First-principles data

r²SCAN predicts that a Sn2HfGeO8(010) slab (space group Cmmm) (t_film = 10.0 Å) has an ionization potential of 7.4 eV.
GGA-PBEsol gives an isolated sheet of SrGe2I6 an ionization potential of 6.0 eV.
r2SCAN+rVV10 predicts that the (001) surface of PbO (space group P212121) (13.0 Å film) has an ionization potential of 4.7 eV.
PBEsol+D3(BJ) predicts that a Zn3S2Se(110) slab (space group Cmc21) (t_film = 3.8 Å) has an ionization potential of 6.2 eV.
HSE gives a Si2CGe(100) slab (space group Fmm2) (t_film = 5.2 Å) an ionization potential of 5.2 eV.
r²SCAN predicts that a B2PAs(110) slab (space group I-42d) (t_film = 6.6 Å) has an ionization potential of 5.7 eV.
GGA-PBEsol gives a Sn5CdSe6(010) slab (space group C2/m) (t_film = 12.5 Å) an ionization potential of 4.6 eV.
LDA predicts that a sheet of 16H polytype of CdI2 (space group P63mc) (1 layer) has an ionization potential of 6.4 eV.
r2SCAN+D3(BJ)+SOC predicts that an Al5Ga2N7(100) slab (space group C2/m) (t_film = 9.1 Å) (remark: doubtful: the cells may differ in a second way, such as a distortion that only some of them made, so their differences needn't come from the stated change) has an ionization potential of 5.1 eV.
HSE gives a tetragonal NbYO4(101) slab (space group I41/a) (t_film = 9.3 Å) an ionization potential of 6.5 eV.
HSE gives an Al2BaS4(100) slab (space group I422) (t_film = 3.8 Å) an ionization potential of 6.5 eV.
r²SCAN predicts that the (010) surface of KGeF2Cl (space group P21/m) (11.7 Å film) has an ionization potential of 6.4 eV.
LDA predicts that a NiPtHf2Si2(11-20) slab (space group R3m) (t_film = 8.3 Å) has an ionization potential of 4.3 eV.
GGA-PBEsol gives a BiPbO2F(100) slab (space group P21/m) (t_film = 12.3 Å) an ionization potential of 5.4 eV.
HISS+SOC gives a Cs2GeBr6(111) slab (space group Fm-3m) (t_film = 12.3 Å) an ionization potential of 7.2 eV.
r²SCAN predicts that a SnHgTl2Te4(100) slab (space group I-42m) (t_film = 4.2 Å) has an ionization potential of 5.3 eV.
GGA-PBEsol gives a TiCsSeS2(100) slab (space group P-1) (t_film = 21.5 Å) an ionization potential of 5.1 eV.
HSE gives an ordered GeSe0.5Te0.5(11-20) slab (space group R3m) (t_film = 8.2 Å) an ionization potential of 5.2 eV.
r²SCAN gives the (100) surface of RhAsP (space group P21/c) (10.9 Å film) an ionization potential of 5.3 eV.
Experimentally, CeO2 (Fm-3m) has an ionisation energy of 7.7 eV (film, (111) face, photoelectron spectroscopy). optB88-vdW gives the (111) surface of ceria (CeO2) (t_film = 15.6 Å) an ionization potential of 6.4 eV.
HSE predicts that a KRbSb2S4(100) slab (space group C2) (t_film = 11.4 Å) has an ionization potential of 5.3 eV.
HSE predicts that the (001) surface of roterbärite (BiPdCuSe3) (t_film = 13.3 Å) has an ionization potential of 5.6 eV.
HISS predicts that an isolated sheet of GeSSe (space group Pmm2) (thickness 1 layer) (remark: doubtful) has an ionization potential of 5.5 eV.
HISS predicts that the (100) surface of CsAlCl4 (space group Pnma) (11.6 Å film) has an ionization potential of 8.8 eV.